First-principles data

[r2SCAN+rVV10] Mg3Se2S [Cmc21]: shear modulus = 18 GPa, Young's modulus = 48 GPa
[DFT-r2SCAN] Lu₃Bi₁₃O₂₄ [R3]: volume = 17 Å³/atom
[r2SCAN+rVV10] KYGeS₃ [Pnma]: volume = 25 Å³/atom
[DFT-r2SCAN] FeCo₂B [Pnma], (010) face: surface energy = 2.8 J/m2
[DFT-HSE06] Mg₃HgB₆O₁₃ [Cm]: calculated band gap = 4.2 eV
[r2SCAN+rVV10] BiTe [Pm]: formation energy = -0.2 eV/atom [experimental value: BiTe (P-3m1): formation enthalpy -34 kJ/mol, or -0.1762 eV/atom (298 K, EMF of concentration cells)]
[DFT-r2SCAN] CoTe3 [R-3]: shear modulus = 31 GPa, Young's modulus = 79 GPa
[DFT (LDA)] AuAl [P2₁/m], (100) face: surface energy = 0.6 J/m2
[r2SCAN+rVV10] MoSi₂N₄ [R3m], (11-20) face: surface energy = 3.6 J/m2
[DFT-r2SCAN] Hf₁₅MoGe₁₆ [Cm]: formation energy = -0.6 eV/atom
[r2SCAN+U] wurtzite MnO [P6₃mc]: density = 4.43 g/cm³, energy above competing phases = -57 meV/atom [experimental value: MnO (cubic, Fm-3m): density 5.37 g/cm³ (298 K)]
[r2SCAN+rVV10] La2HfTe5 [Pnma]: density = 7.43 g/cm³, energy above competing phases = 9 meV/atom, cohesive energy = 4.98 eV/atom